Calculated properties

Q: What does GGA-PBEsol give for Ge3Sn (P-4m2, #115)?
A: The volume is 25.6 Å³ per atom.

In experiments on Cd2CaAs2 (P-3m1), the volume is 23.99 Å³/atom (diffraction).
Q: What does GGA-PBE give for Cd2CaAs2 (P-3m1, #164)?
A: The volume is 24.7 Å³ per atom.

When unstrained MgNaAs (P4/nmm) is measured, the volume is 23.18 Å³/atom (diffraction).
Q: What does PET-OMat-S (machine-learned potential) give for MgNaAs (P4/nmm, #129) (+2% biaxial strain in the (001) plane)?
A: The volume is 24.1 Å³ per atom.

Q: What does GGA-PBEsol give for Hf2TiNbN4 (I-4m2)?
A: The volume is 10.7 Å³ per atom.

Task: estimate the GGA-PBE result for Ca2SeS (P4/mmm, #123).
Answer: volume 25.2 Å³ per atom

Task: estimate the GGA-PBE result for B4As3N (P-43m, #215).
Answer: volume 11.7 Å³ per atom

As measured, Ir2BaP2 (I4/mmm) has a volume of 19.58 Å³/atom (diffraction).
Task: estimate the DFT-LDA result for Ir2BaP2 (I4/mmm, #139).
Answer: volume 19.1 Å³ per atom

Q: What does PET-OMat-S (machine-learned potential) give for GaPbSiH (P3m1, #156) (remark: doubtful: it relaxed to a cell whose proportions differ from the given one's by over 8%)?
A: The volume is 19.9 Å³ per atom.

In the lab, unstrained CdSe (P63mc) shows a volume of 28.05 Å³/atom (diffraction).
Q: What does RPBE give for zinc-blende CdSe (+1% biaxial strain in the (001) plane)?
A: The volume is 31.3 Å³ per atom.

When GeO2 (P42/mnm) is measured, the volume is 9.26 Å³/atom (diffraction).
Task: estimate the GGA-PBE result for rutile GeO2.
Answer: volume 9.8 Å³ per atom

Experiment gives unstrained NaPF6 (Fm-3m) a volume of 13.79 Å³/atom (diffraction).
Q: What does vdW-DF-C09 give for NaPF6 (Fm-3m, #225) (+4.5% biaxial strain in the (001) plane)?
A: The volume is 15.5 Å³ per atom.

Task: estimate the GGA-PBE result for MoTa (P4/nmm, #129) (2 + 2 superlattice).
Answer: volume 16.9 Å³ per atom

As measured, TaB2 (P6/mmm) has a volume of 8.81 Å³/atom (diffraction).
Task: estimate the GGA-PBEsol result for AlB2-type TaB2.
Answer: volume 9.0 Å³ per atom

As measured, unstrained SrS (Fm-3m) has a volume of 27.26 Å³/atom (diffraction).
Task: estimate the r²SCAN result for rock-salt SrS (+2.4% uniaxial strain along [111]).
Answer: volume 27.9 Å³ per atom

In experiments on PbTiO3 (P4mm), the volume is 12.67 Å³/atom (158 K, diffraction).
Q: What does r²SCAN give for tetragonal PbTiO3 (P4mm)?
A: The volume is 12.9 Å³ per atom.

Q: What does r²SCAN give for Hf3BPb (Pm-3m)?
A: The volume is 19.4 Å³ per atom.